First-principles data

| Formula | Space group | System | Theory | Remark | Result | experimental value |
|---|---|---|---|---|---|---|
| InRh2Ta | No. 225 | - | MACE-MPA-0 (machine-learned potential) | - | formation energy -0.41 eV per atom | - |
| BInN5Sc3 | No. 44 | - | DFT-r2SCAN | - | lowest optical-branch frequency at the BZ center (negative for an imaginary mode) -714.1 1/cm | - |
| 2H delafossite AlCuO2 | - | -1.5% [1-100] uniaxial strain | DFT-r2SCAN | without LO-TO splitting | highest optical phonon frequency at Γ 872 1/cm | unstrained AlCuO2 (delafossite, R-3m): highest zone-centre phonon = 767 cm⁻¹ (powder, Raman spectroscopy) |
| Ru5Ta | No. 38 | - | DFT-r2SCAN | - | DOS within ~0.4 eV of E_F 0.947 states/eV per atom | - |
| BeCdSeTe | No. 25 | (100) plane strained biaxially by +1.5%, remaining dimensions unchanged | DFT-HSE06 | - | calculated E_g^dir 1.648 eV; strain-induced change in total energy 4.682 meV atom⁻¹; avg. in-plane stress (+ = tension) 1.919 GPa | - |
| BaLuO6Br | P312 | - | PBEsol+D3 | - | calculated E_g^dir 0.706 eV | - |
| In2Mg6Ru | No. 189 | - | DFT-PBEsol | - | DOS within ~0.2 eV of E_F 0.538 states/eV per atom; G_Hill 22.92 GPa; Hill Young's modulus E_H 59.44 GPa; elastic modulus C11 90.54 GPa; elastic modulus C12 32.07 GPa; elastic modulus C13 34.48 GPa | - |
| InAl4P2Sb3 | R3m | - | DFT-r2SCAN | without LO-TO splitting | highest optical phonon frequency at Γ 426 1/cm | - |
| MoNScSn | No. 164 | - | DFT-HSE06 | - | calculated electronic band gap 0.00 eV | - |
| Ge2Nb2Y | No. 139 | - | mBEEF | - | volume per atom 19.2 A^3/atom | - |
| Cs2SnS2O8 | R-3m | - | MACE-MPA-0 (machine-learned potential) | - | G_Hill 9.57 GPa; Hill Young's modulus E_H 25.47 GPa; elastic modulus C11 53.55 GPa; elastic modulus C12 30.61 GPa; elastic modulus C13 12.42 GPa; elastic modulus C33 28.48 GPa | - |
| Ca2Hf2O7Sr | No. 139 | - | MACE-MPA-0 (machine-learned potential) | - | volume per atom 14.3 A^3/atom | - |
| MgSn3 | No. 139 | - | AM05 | - | direction-averaged Drude plasma frequency 8.866 eV; ω_p (basal plane) 8.559 eV; ω_p ∥ c 9.451 eV; direction-averaged ρλ 8.207 10⁻¹⁶ Ω m²; bulk resistivity × MFP, basal plane 8.909 10⁻¹⁶ Ω m²; product of resistivity and electron mean free path along the c direction 7.091 10⁻¹⁶ Ω m² | - |
| CdMg2O6Zn3 | No. 156 | +1.6% equibiaxial strain in (10-10) | DFT-PBEsol | - | strain-induced change in total energy 4.502 meV atom⁻¹; avg. in-plane stress (+ = tension) 4.340 GPa | - |
| FeRuSnZr | No. 216 | - | DFT-HSE06 | - | formation energy -0.34 eV per atom | - |
| O4SnV | No. 65 | - | PBEsol+U | - | magnetization M 0.17 Bohr magnetons per atom | - |